| Crystal | Symmetry | Case | measured | Method | Remark | Result |
|---|---|---|---|---|---|---|
| kotulskite (PdTe) | P63/mmc | - | Debye temperature 213 K (NiAs-type hexagonal, single crystal, calorimetric, low-temperature specific heat) | DFT-r2SCAN | - | Θ$_{D}$ (elastic) 177.3 K |
| C16H11IO | P1 | at 1 GPa | - | DD-PBE0 | - | calculated minimum direct band gap 3.645 eV |
| TaWMoS6 | Cm | +1% biaxial strain in the (001) plane | - | r2SCAN+D3(BJ) | - | lattice parameter a 12.36 Å; b lattice parameter 3.263 Å; cell parameter along the c axis 9.609 Å; crystallographic density D$_{x}$ 6.495 g/cm^3; mean distance to the closest neighbouring atom 2.413 Å; shortest Ta–neighbor distance in the first coordination shell 2.443 Å |
| SnGe$_{3}$C$_{6}$ | No. 119 | - | - | DFT-r2SCAN | - | density of states within about 0.2 eV of the Fermi energy 0.061 states/eV per atom |
| Pb2ZrSnO6 | Pmm2 | +2% biaxial strain in the (001) plane, other dimensions held | - | evGW@r2SCAN | - | calculated band gap 3.68 eV |
| intermetallic SrAu$_{4}$In$_{2}$ | No. 139 | - | - | DFT-PBEsol | - | heat of formation -0.44 eV atom⁻¹ |
| intermetallic FePd$_{3}$Pt$_{5}$ | No. 44 | ferromagnetic order | - | optB86b-vdW | - | density of states within about 0.4 eV of the Fermi energy 1.078 states/eV per atom; electron spin polarization in an energy window around E$_{F}$ -8.52 %; largest local magnetic moment (spin contribution) 3.242 Bohr magnetons |
| In$_{2}$STe$_{2}$ | No. 44 | - | - | PET-OMAD-S (machine-learned potential) | - | G$_{Hill}$ 13.62 GPa; polycrystalline Young's modulus (Hill) 33.65 GPa; Poisson's ratio (Voigt–Reuss–Hill average) 0.235; longitudinal wave speed c$_{L}$ in a polycrystal 2.696 km s⁻¹; v$_{t}$ (polycrystal) 1.587 km s⁻¹; Θ$_{D}$ (elastic) 165.4 K |
| SrAsH | No. 160 | (0001) in-plane biaxial strain of -1.5% | - | DFT-r2SCAN | - | calculated band gap 0.91 eV |
| orthorhombic Ba$_{2}$In$_{2}$O$_{5}$ | - | (001) in-plane biaxial strain of -1% | - | DFT-PBEsol | doubtful | hole effective mass m$_{h}$* harmonically averaged over directions 0.695 m₀ |
| intermetallic Pd$_{6}$AuPt | No. 123 | - | - | PET-MAD-S 1.6 (machine-learned potential) | - | lowest zone-center optical phonon frequency (negative if imaginary) 76.84 cm⁻¹ |
| yttrium lead carbide (Y$_{2}$PbC) | No. 194 | using the Y$_{2}$SnC cell parameters | - | SevenNet-l3i5 (machine-learned potential) | - | G$_{Hill}$ 43.90 GPa; polycrystalline Young's modulus (Hill) 112.9 GPa; C$_{11}$ 143.6 GPa; C$_{12}$ 64.27 GPa; C$_{13}$ 54.78 GPa; C$_{33}$ 155.2 GPa |